Computed values

Q: What does HSE06+D3(BJ) give for In3S2Te in C2/m?
A: The volume per atom is 28.6 Å³/atom.

Q: What does PBEsol give for Au3Cs3I3KRb2 in Cm?
A: The volume per atom is 46.5 Å³/atom.

Task: estimate the PBEsol+D3(BJ) result for AsBaBeH in P3m1.
Answer: volume per atom 17.2 Å³/atom

Q: What does PBEsol give for Al2InN4Sc in P2/m ((001) plane strained biaxially by +1%)?
A: The volume per atom is 10.2 Å³/atom.

Q: What does PBEsol give for Hf4Si3Ge in Pm?
A: The volume per atom is 16.9 Å³/atom.

Q: What does PET-MAD-S 1.6 (machine-learned potential) give for AlCl2F4Tl in C2/m?
A: The volume per atom is 15.8 Å³/atom.

Task: estimate the HSE06 result for TlIn4I4Br in Immm.
Answer: volume per atom 42.5 Å³/atom

Task: estimate the vdW-DF3-opt1 result for Cd4Hg2S3SeTe2 in Cm.
Answer: volume per atom 28.9 Å³/atom

Q: What does PET-OMAD-S (machine-learned potential) give for B4HfY in Pmmm?
A: The volume per atom is 10.7 Å³/atom.

Q: What does SCAN+rVV10 give for Na2RbSe4Ta in I-42m?
A: The volume per atom is 30.7 Å³/atom.

Task: estimate the LDA result for Ba2GeSe4 in P21/m.
Answer: volume per atom 28.9 Å³/atom
In the lab, it shows a volume of 30.72 Å³/atom (diffraction).

Task: estimate the r²SCAN result for Z-phase CrNTa in P4/nmm ((001) plane strained biaxially by -0.75%).
Answer: volume per atom 10.9 Å³/atom